Computed values

We ran r2SCAN meta-GGA on Y₂Pd₃Si₂ in #12 and found that its mean atomic volume is 18.1 Å^3/atom.
When RbPuCl6 in P-31c is calculated with r²SCAN+rVV10, the mean atomic volume is 31.9 Å^3/atom.
We ran r²SCAN+U on TlFeSbF₆ in #1 and found that its mean atomic volume is 17.1 Å^3/atom.
When Y4Pt3 in R-3 is calculated with r2SCAN meta-GGA, the mean atomic volume is 23.4 Å^3/atom.
When La6MnBi2 in P-62m is calculated with r²SCAN+rVV10, the mean atomic volume is 33.8 Å^3/atom.
When C₁₅H₁₁Br₂N₃Zn in #15 is calculated with r²SCAN+rVV10, the mean atomic volume is 11.0 Å^3/atom.
Experiment gives LiHg (Pm-3m) a volume of 17.76 Å³/atom (diffraction). When CsCl-type LiHg is calculated with r2SCAN meta-GGA, the mean atomic volume is 17.9 Å^3/atom.
We ran r2SCAN meta-GGA on LaMgZnIn₂ in #119 and found that its mean atomic volume is 24.7 Å^3/atom.
When Cs₂KLuF₆ in #87 is calculated with r2SCAN meta-GGA, the mean atomic volume is 20.5 Å^3/atom.
We ran r²SCAN+rVV10 on NiPtBi₄ in #14 and found that its mean atomic volume is 24.2 Å^3/atom.
We ran r2SCAN meta-GGA on Ag2IrF7 in C2/c and found that its mean atomic volume is 13.8 Å^3/atom.
When Ge3SbTe6 in P21/m is calculated with r²SCAN+rVV10, the mean atomic volume is 29.7 Å^3/atom.
When Sc₂Zr in #12 is calculated with r2SCAN meta-GGA, the mean atomic volume is 24.3 Å^3/atom.
When La8PdAg2 in C2/m is calculated with r2SCAN meta-GGA, the mean atomic volume is 31.2 Å^3/atom.
When La₄NiCu₃ in #6 is calculated with r2SCAN meta-GGA, the mean atomic volume is 24.1 Å^3/atom.
When Rb3Ag2CrCl9 in P-3m1 is calculated with r²SCAN+U+rVV10, the mean atomic volume is 25.5 Å^3/atom.
We ran r²SCAN+rVV10 on Rb₃UTe₄ in #13 and found that its mean atomic volume is 42.1 Å^3/atom.
When YNiIr in #74 is calculated with r2SCAN meta-GGA, the mean atomic volume is 16.4 Å^3/atom.
Measurements on K2P2H2O7 (P-1) find a volume of 14.23 Å³/atom (diffraction). When K₆P₆O₁₈·3H₂O in #11 is calculated with r2SCAN meta-GGA, the mean atomic volume is 13.3 Å^3/atom.
We ran r2SCAN meta-GGA on BaMg4Cu in Pmma and found that its mean atomic volume is 26.4 Å^3/atom.
When Ti₈C₅ in #166 is calculated with r2SCAN meta-GGA, the mean atomic volume is 12.4 Å^3/atom.
We ran r2SCAN meta-GGA on Sc₆Ni₅Ga in #65 and found that its mean atomic volume is 16.1 Å^3/atom.
When NaCeBr₄ in #12 is calculated with r²SCAN+rVV10, the mean atomic volume is 33.6 Å^3/atom.
We ran r²SCAN+rVV10 on SnBi in #12 and found that its mean atomic volume is 30.4 Å^3/atom.